Simulation summary

1. tetragonal GaIn2N3 in I4/mmm: PBE average volume per atom 12.1 A^3/atom
2. tetragonal Ge3Si in P-4m2: MACE-MPA-0 (machine-learned potential) average volume per atom 22.4 A^3/atom
3. trigonal TiTaSi in P3m1: PBEsol average volume per atom 16.2 A^3/atom
4. 4H-zinc monosulfide in P63mc, initial space group P63mc: MS2 average volume per atom 19.6 A^3/atom [experiment: volume 19.81 Å³/atom (4-layer polytype, diffraction)]
5. scheelite-type barium molybdate(VI), P = 6 GPa: LDA average volume per atom 14.6 A^3/atom [experiment: BaMoO4 (I41/a) at ambient pressure: volume 16.67 Å³/atom (298 K, diffraction)]
6. rhombohedral TlNaS2 in R-3m: r2SCAN+rVV10 average volume per atom 21.8 A^3/atom
7. rhombohedral GeSiC2 in R3m, biaxially strained by +2.4% in the (0001) plane: PET-MAD-S 1.6 (machine-learned potential) average volume per atom 12.0 A^3/atom
8. tetragonal AlGa2N3 in I-4m2: r2SCAN average volume per atom 11.1 A^3/atom